How well do first-principles methods describe C11H7ClFN3O (Cc)?

Volume
- calculated, r²SCAN+rVV10: 10.49 Å³/atom
- lab: 11.00 Å³/atom (120 K, diffraction)